Calculated properties

potassium germanide (KGe) (space group I4₁/acd) / r2SCAN / volume 31.3 Å³/atom [observed: KGe (P-43n): volume 32.65 Å³/atom (296 K, diffraction)]
Ca₂Ir₃Ti (space group P6₃/mmc) / r2SCAN / quadrupole coupling size (Ti) 44.0 MHz / highest NQR line (Ti) 9.43 MHz
NiPd₉V₂ (space group P4/mmm) / r2SCAN / quadrupole coupling size (Ni) 15.7 MHz / highest NQR line (Ni) 7.84 MHz
MnS₄V (space group P2/m) / HSE06 / calculated band gap 0.00 eV